DFT results

In3GaTe2S2 (space group Pm) / PBEsol+D3(BJ) (remark: doubtful: it includes the strain energy of another functional's geometry) / ΔHf -0.4 eV per atom
AgAuCu₄ (space group C2/m, No. 12), superlattice, 2/2 stacking / EAM (force field) / modulus of rigidity (Hill average) 22.43 GPa / aggregate Young's modulus Y (VRH) 63.17 GPa / ν (Hill average) 0.408 / polycrystalline longitudinal elastic wave velocity vl 3.603 km/s / transverse elastic wave velocity in the polycrystal 1.418 km/s / ΘD (elastic) 199.1 K
ordered TaAs₀.₅P₀.₅ (space group Imm2, No. 44), superlattice, 1/1 stacking / DFT (LDA) (remark: doubtful: it includes the strain energy of another functional's geometry) / ΔHf -0.8 eV per atom
Ti₂Fe₂Ni₂GaAl (space group P-4m2, No. 115) / DFT (r2SCAN) (remark: doubtful: it includes the strain energy of another functional's geometry) / ΔHf -0.4 eV per atom
TiW₂N (space group P4/nmm, No. 129) / MACE-MPA-0 (machine-learned potential) / ΔHf -0.7 eV per atom
ordered Ag₂In₀.₅Ga₀.₅ (space group Amm2, No. 38), superlattice, 1/1 stacking / hybrid DFT (HSE06) / atomic volume 18 Å³ per atom
Zr₂SnPt (space group C2/m, No. 12), superlattice, 2/2 stacking / MACE-MPA-0 (machine-learned potential) / bulk modulus K 122 GPa
IrPb₂ (space group Fm-3m, No. 225) / DFT (PBEsol) / atomic volume 24 Å³ per atom
CoAlGe (space group P4/nmm, No. 129) / WC (remark: doubtful: it includes the strain energy of another functional's geometry) / ΔHf -0.4 eV per atom
Cu2AlGaTe4 (space group I-4), 1 + 1 superlattice / DFT (PBEsol) (remark: doubtful) / CBM effective mass 0.20 m₀
Sc₄BC (space group P-4m2, No. 115), superlattice, 2/2 stacking / DFT (r2SCAN) / electronic density of states near the Fermi level (within about 0.4 eV) 0.860 states/eV per atom
IrTeF (space group P3m1, No. 156) / r2SCAN+D3(BJ) (remark: doubtful: two programs disagree under rev-vdW-DF2) / ΔHf -0.7 eV per atom
Sr₂H₂O₂ClBr (space group P3m1, No. 156) / TASK / harmonic mean of the directional hole effective masses 1.738 m₀ / median energy of optical excitations 12.38 eV
CaIrPtSiGe (space group P2₁/m, No. 11), superlattice, 2/2 stacking / HSE12s / atomic volume 17 Å³ per atom
TlInSn₂Bi₂ (space group Pm, No. 6), superlattice, 2/2 stacking / mBEEF / ΔHf 0.1 eV per atom
BaAlSnH (space group P3m1, No. 156) / DFT (r2SCAN) / ΔHf -0.6 eV per atom
V6AlGa (space group P-4m2), 2 + 2 superlattice / PET-OMat-S (machine-learned potential) / atomic volume 14 Å³ per atom
Ti₂CO (space group P4/mmm, No. 123) / hybrid DFT (HSE06) / electronic density of states near the Fermi level (within about 0.4 eV) 0.349 states/eV per atom
Hf₆CN (space group P312, No. 149) / DFT (LDA) / electronic density of states near the Fermi level (within about 0.4 eV) 0.720 states/eV per atom
Mn₆CoNi (space group P-6m2, No. 187), superlattice, 2/2 stacking / DFT (r2SCAN) / electronic density of states near the Fermi level (within about 0.4 eV) 1.230 states/eV per atom
MoNi₃ (space group P4/mmm, No. 123) / LDA (VWN) (remark: doubtful) / magnetic moment per atom 0.0 μB per atom
Nb₂NiPtGe₂ (space group Pmc2₁, No. 26), superlattice, 1/1 stacking / PET-OMat-S (machine-learned potential) / ΘD (elastic) 370.1 K
RbKCu₂C₄ (space group P-4m2, No. 115), superlattice, 1/1 stacking / MS-PBEl / median energy of optical excitations 4.553 eV
CuAl2-type dimolybdenum boride / DFT (r2SCAN) / unit-cell parameter a 5.538 Å / cell parameter along the c axis 4.751 Å / density ρ 9.242 g/cm^3 / ⟨dNN⟩ 2.375 Å / mean interatomic distance between molybdenum and its 15 nearest neighbouring atoms 2.752 Å [observed: a = 5.543, c = 4.735 Å (experimental value quoted from Kiessling), density = 9.31 g/cm³ (X-ray density)]
Nb2WAl (space group P4/mmm) / DFT (LDA) (remark: doubtful: it includes the strain energy of another functional's geometry) / ΔHf -0.1 eV per atom
Re₂S₂TeSe (space group P-4m2, No. 115), superlattice, 2/2 stacking / TASK / CBM effective mass 0.41 m₀
LaAuInGa₂ (space group Imm2, No. 44) / DFT (r2SCAN) / electronic density of states near the Fermi level (within about 0.4 eV) 0.289 states/eV per atom
MgIrZn (space group Amm2) / DFT (PBEsol) / ΔHf -0.3 eV per atom
Hf₂Zr₂C₂SeS (space group P-6m2, No. 187), superlattice, 1/1 stacking / DFT (r2SCAN) / ΔHf -1.5 eV per atom
gallium(II) selenide, freestanding sheet, 180°-twisted bilayer with Se directly above non-interfacial Se / r2SCAN+D4 / bilayer binding energy 0.222 J/m^2
Nb₂V₂PdIn (space group Cmm2, No. 35), superlattice, 2/2 stacking / PET-OMAD-S (machine-learned potential) / ΔHf -0.1 eV per atom
CrMoP₂ (space group P-3m1, No. 164), superlattice, 1/1 stacking / hybrid DFT (HSE06) / calculated band gap Eg 0.0 eV